## claudetite I (arsenic(III) oxide)
SCAN results
average volume per atom: 16.0 Å^3/atom
lab value: volume = 15.74 Å³/atom (diffraction)

## cubic cesium lead chloride (Pm-3m)
r2SCAN+rVV10 results
average volume per atom: 35.6 Å^3/atom
lab value: volume = 35.22 Å³/atom (diffraction)

## Lu<sub>5</sub>Si<sub>3</sub> (P6<sub>3</sub>/mcm)
r2SCAN0 results
average volume per atom: 22.5 Å^3/atom
lab value: volume = 22.35 Å³/atom (diffraction)

## iron chromite (Fd-3m)
vdW-DF2 results
average volume per atom: 11.2 Å^3/atom
lab value: volume = 10.50 Å³/atom (diffraction)